Calculated properties

AuLi3 in No. 225 by PW91 (remark: without LO-TO splitting) -> highest zone-center phonon frequency 362 cm-1
ordered Ge0.3125Si0.6875 in No. 6, +1% (001) biaxial strain, out-of-plane dimension fixed by DFT (PBE) -> hole mass (harmonic mean over directions) 0.151 m_e, energy relative to the unstrained cell 2.743 meV/atom, mean in-plane stress, positive in tension 1.990 GPa
PbHfO3 (lead hafnate) in No. 87, biaxial ε∥ = +3%, (001) plane by DFT (PBEsol) -> strain normal to the (001) plane -0.963 %
Sn2CdZnO4 in P4/mmm by DFT (PBEsol) -> density 7.184 g/cm³, mean distance to the nearest neighbour 2.380 Å, lattice constant a 4.824 Å, lattice constant c 4.760 Å, mean distance from the Sn site to its 6 nearest neighbours 2.401 Å
SnZn2O3 in P63mc by DFT (PBEsol) -> volume 13.9 Å³/atom
GaYSc2N4 in No. 47 by DFT (PBEsol) -> bulk modulus 198 GPa
Ti2NiCoPd2Si2 in No. 6 by LAK -> density of states within about 0.2 eV of the Fermi level 0.603 states/eV per atom
Sr2In2SnPb in P3m1 by optB88-vdW (remark: doubtful: it includes the strain energy of another functional's geometry) -> formation energy -0.48 eV/atom
Co3Mn in No. 123, +2% (001) biaxial strain, out-of-plane dimension fixed by DFT (PBEsol) -> net magnetic moment 2.12 μB/atom; vs expt.: unstrained Co0.75Mn0.25 (alloy, Fm-3m): saturation moment per atom 0.5 μB (magnetisation)
ZrTiGe2 in R-3m, -0.8% uniaxial strain along [0001] by PET-MAD-S 1.6 (machine-learned potential) -> volume 18.7 Å³/atom
Sr2MgWO6 (strontium magnesium tungstate) in No. 127 by PET-MAD-S 1.6 (machine-learned potential) -> highest zone-centre vibration of the computed cell 857.6 cm⁻¹, energy relative to the I4/m order 203.9 meV/atom
Ga6Hf2C in No. 225 by PET-OMat-S (machine-learned potential) -> volume 16.6 Å³/atom
ordered PbSe0.6Te0.4 in No. 12, biaxial ε∥ = -1%, (001) plane by GFN1-xTB (tight binding) -> volume 27.2 Å³/atom
SnSi5 in No. 156, biaxial ε∥ = -2.4%, (0001) plane by HSE06 hybrid DFT -> calculated smallest direct gap 1.295 eV
Pb4MgS3Se2 in No. 8 by r2SCAN meta-GGA -> volume 26.1 Å³/atom
InCu7O4 in C2/m, +3.6% biaxial strain in the (001) plane by optB88-vdW -> volume 14.8 Å³/atom
Mn (manganese) in No. 69, 10 GPa by DFT (PBE) -> lattice constant a 2.731 Å, lattice constant b 3.922 Å, lattice constant c 4.000 Å, density 8.519 g/cm³, mean distance to the nearest neighbour 2.389 Å, shortest distance from Mn to its first shell of neighbours 2.389 Å; vs expt.: Mn (complex cubic, I-43m) at ambient pressure: density 7300 kg/m³ (293 K)
scheelite-type lead tungstate by r²SCAN+rVV10 -> elastic constant C33 104.0 GPa, elastic constant C44 27.18 GPa, Poisson's ratio (Hill average) 0.345, longitudinal speed of sound in a polycrystal 3.717 km/s, transverse speed of sound in a polycrystal 1.806 km/s, elastic Debye temperature 246.2 K
HfCaH6 in No. 166, in the SrHfH6 lattice by AM05 -> density of states within about 0.2 eV of the Fermi level 0.059 states/eV per atom
ordered Zr0.5Ti0.5O2 in No. 119, biaxial ε∥ = -1%, (001) plane by r2SCAN meta-GGA -> calculated band gap 2.72 eV; vs expt.: unstrained Zr0.5Ti0.5O2 (alloy, Pbcn): band gap 3.65 eV (diffuse reflectance at room temperature)
Ti2CoMnO6 in No. 146 by DFT (PBE) (remark: doubtful: it includes the strain energy of another functional's geometry) -> formation energy -2.19 eV/atom
L1₁-ordered CuPt, 12 GPa by DFT (PBEsol) -> change in volume -4.541 %
Ti2PdNiSi4 in Pm by DFT (PBE) -> density of states within about 0.2 eV of the Fermi level 0.449 states/eV per atom
AgCoO2 (silver cobalt oxide) in No. 166, in the NaCoO2 lattice by MACE-MPA-0 (machine-learned potential) -> elastic constant C11 371.9 GPa, elastic constant C12 221.9 GPa, elastic constant C13 291.2 GPa, elastic constant C33 404.1 GPa, elastic constant C44 -10.57 GPa
Cu2WS4 (copper tungsten sulfide), 2D form, +4% in-plane uniaxial strain perpendicular to the shortest lattice vector by DFT (PBEsol) -> mean electron effective mass 1.23 m_e
zinc-blende CdTe in F-43m, +0.5% uniaxial strain along [001] by HSE06 hybrid DFT -> calculated band gap 1.16 eV; vs expt.: unstrained CdTe (zincblende, F-43m): band gap 1.49 eV (298 K, direct)
NiTiGe2 in No. 31 by DFT (PBE) -> formation energy -0.31 eV/atom
Ag3Co in No. 187, biaxial ε∥ = -1%, (0001) plane by DFT (PBE) -> volume 16.0 Å³/atom
α-manganese telluride, -3% (0001) biaxial strain, out-of-plane dimension fixed by PBE+rVV10L -> net magnetic moment 0.00 μB/atom
NbFePb2O6 in No. 38 by rSCAN -> density of states within about 0.2 eV of the Fermi level 0.087 states/eV per atom, spin polarisation near the Fermi level -53.26 %, largest spin moment on one atom 4.105 μB; vs expt.: PbFe0.5Nb0.5O3 (alloy, rhombohedral perovskite, R3): ordered moment 2.55 μB (polycrystal, for Fe, 4.2 K, neutron diffraction)
Hf2ZrSnO8 in Cmmm, at 6 GPa by DFT (PBE) -> hole mass (harmonic mean over directions) 1.848 m_e
CuSrSb in No. 194, biaxial ε∥ = +1%, (0001) plane by DFT (PBEsol) -> volume 25.4 Å³/atom